{"formula": "AlBN2", "sg": "R3m", "xc": "LDA", "minimum optical phonon frequency ω_min at the Γ point (imaginary modes negative) [1/cm]": 312.0}
{"formula": "bcc Na", "xc": "PET-OMat-S (machine-learned potential)", "volume [Å^3/atom]": 36.9, "expt.": "volume = 39.49 Å³/atom (293 K, diffraction)"}